Simulation summary

At the r2SCAN level, Rb2La4O7 (R3m) shows a D_calc of 5.67 g/cc, a formation energy ΔEcp relative to the most competing phases of 44 meV per atom and an E_coh per atom of 5.97 eV atom⁻¹.

At the r²SCAN+D3 level, orthorhombic vanadium nitride (V₂N) (Pmmn) shows a formation energy of -0.95 eV atom⁻¹. As measured, V2N (P-31m) has a formation enthalpy of -264.5 kJ/mol (298 K).

At the r2SCAN level, monoclinic neptunium zirconium silicide (Np₃Zr₂Si₄) (P2₁/c) shows a calculated energy gap of 0.00 eV.

At the r2SCAN level, tetragonal lanthanum platinum germanide (LaPtGe) (I4₁md) shows a shear modulus of 33 GPa and a Young's modulus E of 90 GPa.

According to r2SCAN, alpha-YSF has a formation energy of -3.35 eV atom⁻¹.

At the r2SCAN level, alpha-CsCl (Pm3̄m) shows a magnetic moment per atom of 0.00 μB per atom.

At the PBE level, trigonal Rb₃Sb₂Br₉ (P3̄m1) shows a D_calc of 3.69 g/cc, a formation energy ΔEcp relative to the most competing phases of 16 meV per atom and an E_coh per atom of 2.59 eV atom⁻¹.

According to r2SCAN, hexagonal manganese nickel silicide (Mn₂Ni₃Si) (P6₃/mmc) has a D_calc of 7.29 g/cc, an E_coh per atom of 4.62 eV atom⁻¹ and a total DOS at the Fermi energy of 0.547 per eV per atom.

At the r²SCAN+rVV10 level, orthorhombic Ni₂Sr₂GeP (Pnma) shows a formation energy of -0.59 eV atom⁻¹.

According to r2SCAN, cubic mercury scandium aluminum fluoride (Hg₂ScAlF₆) (Fm3̄m) has a D_calc of 7.25 g/cc, a formation energy ΔEcp relative to the most competing phases of 415 meV per atom and an E_coh per atom of 4.22 eV atom⁻¹.

At the r2SCAN level, tetragonal Gd₃Pd₂ intermetallic (P4/mbm) shows a V/N of 24.6 Å^3/atom.

According to PBE, orthorhombic cesium sulfide (Cs₂S₃) (Cmc2₁) has a D_calc of 3.26 g/cc, a formation energy ΔEcp relative to the most competing phases of -16 meV per atom and an E_coh per atom of 2.96 eV atom⁻¹. Measurements on it find a density of 3.47 g/cm³.

According to r2SCAN, Mn2N (P4/nmm) has a formation energy of -0.49 eV atom⁻¹.

According to r²SCAN+rVV10, orthorhombic radium silver tin telluride (RaAg₂SnTe₄) (C222₁) has a magnetic moment per atom of 0.00 μB per atom.

According to AFQMC on cohesion (against r²SCAN), MgBe2O3 (Cmc21) has a cohesive energy correction ΔE_coh from AFQMC of -0.09 eV atom⁻¹.

At the HSE06+D3 level, rhombohedral mercury thallium oxide (HgTl₂O) (R3̄m) shows a magnetic moment per atom of 0.00 μB per atom.

At the r2SCAN level, monoclinic lithium aluminum niobium oxide (Li₄AlNbO₆) (C2) shows a magnetic moment per atom of 0.00 μB per atom.

At the HSE06 level, trigonal radium bismuth tantalum oxide (Ra₂BiTaO₆) (P3m1) shows a calculated energy gap of 4.54 eV.

According to HSE06, trigonal La₂GeI₂ (P3̄m1) has a calculated Eg (direct) of 0.77 eV.

According to PBE, hexagonal barium palladium selenide (BaPdSe) (P6₃/mmc) has a V/N of 26.1 Å^3/atom.

According to a Pourbaix diagram (r²SCAN+rVV10, with tabulated energies of ions and oxides), tetragonal cesium aluminum iodide (CsAlI₄) (I4̄) (pH: 7) has an energy above the Pourbaix hull at pH = 7 and E = 1.23 V of 1.46 eV atom⁻¹, a fraction of atoms, not counting oxygen and hydrogen, that pass into solution or the gas phase at pH 7 and a potential of 1.23 V of 83 % and a V(O-containing solid products)/V(parent) at pH 7, E = 1.23 V of 0.2.

At the r²SCAN+U level, monoclinic MnCa₂GeO₆ (P2₁/c) shows a formation energy of -2.55 eV atom⁻¹.

At the r2SCAN level, Li6MgPb2 (P3m1) (no spin) shows a bulk elastic modulus of 28 GPa.

According to RPBE, CoNi14In7 (Amm2) (compare: mixture) has a RPBE equilibrium volume of 14.80 Å^3/atom, a RPBE formation energy of -0.057 eV atom⁻¹ and a maximum local magnetic moment (RPBE) of 1.54 μB.